Computed values

Within r2SCAN, the (10-12) surface of Mg2Ge3O8 in P63mc (remark: may be polar) is found to have a surface formation energy of 1.39 J/m².

The (100) surface plane of CdMg2Se5Zn2 in No. 36 was studied in r²SCAN+rVV10, where its surface formation energy equals 0.47 J/m².

Ti3P-type Nb3Si in P42/n was studied in r2SCAN, where its ratio of the second-largest to the largest principal plasma energy equals 0.97, its α_sol (flat surface) equals 39 %, its luminous transmittance in daylight (10 nm film) equals 18 %, its plasmonic quality factor −ε_1/ε_2 at 633 nm equals 0.00, its optical reflectivity at a wavelength of 633 nm equals 58 % and its reflectance difference between polarizations at 633 nm equals 2 points.

O8Sc2V3 in No. 12 was studied in r2SCAN, where its ρ equals 4.37 g/cc, its energy above the convex hull of competing phases equals 6 meV atom⁻¹ and its cohesion energy equals 6.55 eV atom⁻¹.

chalcopyrite silver gallium telluride was studied in r²SCANh, where its calculated direct gap E_g^dir equals 1.29 eV, its calculated SOC-corrected band gap equals 1.09 eV, its ρ equals 5.88 g/cc and its energy above the convex hull of competing phases equals -48 meV atom⁻¹. In the lab, AgGaTe2 (I-42d) shows a band gap of 1.15 eV, a band gap of 1.32 eV (chalcopyrite, 298 K, direct) and a density of 6.05 g/cm³ (chalcopyrite, X-ray).

Be4SeTe3 in No. 115 was studied in r²SCAN+rVV10, where its ρ equals 4.92 g/cc, its energy above the convex hull of competing phases equals 28 meV atom⁻¹ and its cohesion energy equals 3.77 eV atom⁻¹.

Within r2SCAN, S5SeY5 in No. 12 is found to have a phonon-limited resistivity at 300 K along the most conductive direction (r2SCAN, with any spin-orbit correction) of 22.42 μΩ-cm and a phonon-limited mass resistivity at 300 K of 124.4 μΩ cm g/cm³.

Within rev-vdW-DF2, MoS8W3 in No. 187 is found to have a calculated bandgap of 0.90 eV. Experimentally, Mo0.25W0.75S2 (alloy, P63/mmc) has a band gap of 2.27 eV (1 layer, 300 K, scanning tunnelling spectroscopy).

Within r2SCAN, O6SeY2 in No. 19 is found to have a formation energy of -2.53 eV atom⁻¹.

Cd2MgSe3 in No. 44 was studied in r²SCAN+rVV10, where its r2SCAN-BTE phonon thermal conductivity at 300 K, maximised over all directions equals 5.64 W m⁻¹ K⁻¹.

Within r2SCAN, Ge7Ru3 in No. 229 is found to have a magnetic moment of 0.00 μB/atom.

AsIn2Pd8 in No. 123 was studied in r2SCAN, where its ρ equals 10.83 g/cc, its energy above the convex hull of competing phases equals 5 meV atom⁻¹, its cohesion energy equals 4.19 eV atom⁻¹ and its DOS at E_F equals 0.25 per eV per atom.

Within r2SCAN, BeTe4Zn3 in No. 215 is found to have a formation energy of -0.53 eV atom⁻¹.

La2Zn2O5 in Pnma was studied in r²SCAN+rVV10, where its volume per atom equals 13.7 A^3/atom.

Within r2SCAN, KPd5 in No. 191 is found to have a volume per atom of 18.6 A^3/atom.

strontium metatantalate (SrTa2O6) in No. 62 was studied in r²SCANh, where its volume per atom equals 13.1 A^3/atom. Experimentally, SrTa2O6 (Pnma) has a volume of 13.12 Å³/atom (diffraction).

Within r2SCAN, HfSnTi2 in No. 63 is found to have a volume per atom of 19.2 A^3/atom.

RhAuBi2 in P-3m1 was studied in r2SCAN, where its magnetic moment equals 0.00 μB/atom.

Within HSE06, Au2GeMnS4 in No. 82 is found to have a calculated direct gap E_g^dir of 1.23 eV and a calculated SOC-corrected band gap of 1.12 eV.

Ce4MgN5 in No. 87 was studied in r2SCAN, where its volume per atom equals 15.6 A^3/atom.

Within r2SCAN, the (11-20) surface plane of Co8TaZr3 in No. 160 is found to have a surface formation energy of 2.48 J/m².

CoNi3Si8 in No. 221 was studied in r²SCAN, at 300 K with vibrations, where its r2SCAN volume at 300 K including vibrational effects equals 12.92 A^3/atom.

Within r²SCAN, with PBEsol+U's ε∞, MgMnTe2 in No. 115 is found to have a highest zone-centre vibrational frequency including the LO shift of 287 cm-1 and a Δn(0) of 0.0188.

Within HSE06, O5Sr2Zn3 in No. 38 (carriers: both) is found to have a HSE06 minimum same-k energy spacing from the lowest conduction band to the next near the conduction band minimum (up to 5 eV) of 2.72 eV, a minimum effective mass of holes over all directions at the HSE06 level of 2.81 m_0, a m_h* in the heaviest direction (HSE06) of 6.65 m_0, an assured valence-band density of states effective mass at the HSE06 level of 3.82 m_0, a valence band complexity factor N_v*K* from HSE06 of 3.1 and an assured hole Fermi surface complexity factor (HSE06) of 1.4.

Within r2SCAN, O4Sr2Zr in No. 138 is found to have a Debye sound velocity of 3.79 km s⁻¹, a highest acoustic velocity v_max over all propagation directions of 6.76 km s⁻¹, a min. single-crystal sound speed (all directions) of 2.92 km s⁻¹, an acoustic impedance Z (polycrystal) of 32.1 MRayl and a Cahill's glass limit of the phonon thermal conductivity at 300 K of 1.01 W m⁻¹ K⁻¹.

Within Boltzmann equation in r²SCAN, Mg2GeO4 in Fd-3m is found to have a relative coherence contribution to the lattice thermal conductivity at 300 K (BTE, r2SCAN) of 2.00 %, a κ_L,max/κ_L,min at 300 K (r2SCAN, BTE) of 1.00, a minimum over directions of the lattice thermal conductivity κ_l at 300 K from r2SCAN Boltzmann transport of 34.30 W m⁻¹ K⁻¹, a ⟨Γ/ω⟩ (phonon BTE, r2SCAN, 300 K) of 0.80 %, a BTE-calculated mean phonon thermal conductivity κ_ph at 300 K using the r²SCAN functional of 34.30 W m⁻¹ K⁻¹ and a direction-averaged κ_L (r2SCAN, 300 K, 20 nm grains) of 9.2 W m⁻¹ K⁻¹.

BCaRu in No. 129 was studied in vdW-DF3-opt2, where its formation energy equals -0.28 eV atom⁻¹.

Mg2N3V in No. 36 was studied in TASK, where its calculated bandgap equals 2.53 eV.

BaZn(BO3)F in P-6 was studied in a photodiode's simulation (drift-diffusion, with HSE06's gap and AMSET on r²SCAN's bands), where its efficiency-bandwidth product equals 0.00 GHz and its QE at 430 nm equals 0.00 %.

The (201) surface of Sm3NiSi2 in Pnma (no spin) was studied in PBEsol, where its surface formation energy equals 1.20 J/m².

OZnZr3 in No. 63 was studied in anisotropic Eliashberg theory in r²SCAN, where its r2SCAN superconducting critical temperature from the anisotropic Eliashberg equations with any spin–orbit coupling (SOC) correction applied equals 1.4 K.

LiSe4Sn3 in No. 139 was studied in r²SCAN+rVV10, where its modulus of rigidity equals 25 GPa and its tensile modulus equals 65 GPa.